First-principles data

1. Tl2Ni3F8 [C2/m]: HSE06 calculated smallest direct gap 4.97 eV, calculated band gap in the presence of spin-orbit coupling 4.59 eV
2. Sr4GeP4 [#218]: HSE06 calculated smallest direct gap 1.75 eV, calculated band gap in the presence of spin-orbit coupling 1.73 eV
3. Cs2KIrCl6 [#225]: r2SCAN+rVV10 calculated smallest direct gap 2.35 eV, calculated band gap in the presence of spin-orbit coupling 2.14 eV
4. Pb2BrF3 [C2/m]: HSE06 calculated smallest direct gap 4.63 eV, calculated band gap in the presence of spin-orbit coupling 4.27 eV, calculated lowest direct bandgap including spin-orbit interaction 4.29 eV
5. ordered Mg0.4Cd0.2Zn0.4Te [#119]: HSE06 calculated smallest direct gap 2.32 eV, calculated band gap in the presence of spin-orbit coupling 2.03 eV, calculated lowest direct bandgap including spin-orbit interaction 2.03 eV
6. Ba2Pa(SH)S4 [#36]: HSE06 calculated smallest direct gap 2.49 eV, calculated band gap in the presence of spin-orbit coupling 2.35 eV, calculated lowest direct bandgap including spin-orbit interaction 2.44 eV
7. Cs2TbYS4 [#164]: HSE06 (remark: 4f levels left out) calculated smallest direct gap 3.75 eV
8. Tl2Te3 [C2/c]: HSE06 calculated smallest direct gap 1.10 eV, calculated band gap in the presence of spin-orbit coupling 0.67 eV, calculated lowest direct bandgap including spin-orbit interaction 0.94 eV [measured: band gap 0.7 eV]
9. YIn2AlS6 [#15]: HSE06 calculated smallest direct gap 2.92 eV, calculated band gap in the presence of spin-orbit coupling 2.75 eV
10. zero-dimensional perovskite Cs4PbBr6 [#167]: HSE06 calculated smallest direct gap 4.72 eV, calculated band gap in the presence of spin-orbit coupling 3.95 eV, calculated lowest direct bandgap including spin-orbit interaction 3.95 eV [measured: optical gap 3.9 eV (Pb2+ A-band transition energy), optical gap 3.6 eV (powder, 295 K, diffuse reflectance)]
11. Cu3O2F2 [P21/c]: HSE06 calculated smallest direct gap 3.70 eV
12. Cs2CaEuBi2 [#115]: HSE06 calculated smallest direct gap 1.49 eV
13. Ra2YbB6O12 [#148]: HSE06 calculated smallest direct gap 1.55 eV, calculated band gap in the presence of spin-orbit coupling 0.94 eV, calculated lowest direct bandgap including spin-orbit interaction 0.94 eV
14. RaMnF4 [#36]: HSE06 calculated smallest direct gap 4.97 eV, calculated band gap in the presence of spin-orbit coupling 4.97 eV
15. Tl2SnTeO6 [#163]: HSE06 calculated smallest direct gap 3.02 eV, calculated band gap in the presence of spin-orbit coupling 2.91 eV, calculated lowest direct bandgap including spin-orbit interaction 2.96 eV
16. CsHoMnCl6 [#149]: HSE06 (remark: 4f levels left out) calculated smallest direct gap 5.59 eV
17. SiO2 [#198]: HSE06 calculated smallest direct gap 7.58 eV, calculated band gap in the presence of spin-orbit coupling 7.58 eV [measured: SiO2 (P42/mnm): optical gap 8.75 eV (single crystal, 290 K, optical absorption threshold); SiO2 (amorphous): band gap 9.3 eV (photoconductivity)]
18. C8H11NO7 [P-1]: HSE06 calculated smallest direct gap 2.70 eV, calculated band gap in the presence of spin-orbit coupling 2.70 eV
19. RbKPaBr6 [#163]: HSE06 calculated smallest direct gap 3.41 eV
20. TiV2MoO6 [#146]: HSE06 calculated smallest direct gap 1.86 eV
21. C14H15N3 [P-1]: HSE06 calculated smallest direct gap 1.98 eV, calculated band gap in the presence of spin-orbit coupling 1.92 eV
22. C22H16N2O2 [#2]: HSE06 calculated smallest direct gap 1.99 eV, calculated band gap in the presence of spin-orbit coupling 1.81 eV
23. Zr(AsO4)F [#12]: GW (G₀W₀@r2SCAN) calculated smallest direct gap 7.56 eV, Z(VBM) 0.77, renormalisation factor Z at the conduction-band minimum 0.81, calculated band gap in the presence of spin-orbit coupling 7.56 eV, calculated lowest direct bandgap including spin-orbit interaction 7.56 eV
24. GdVOSe2 [#12]: HSE06 calculated smallest direct gap 0.59 eV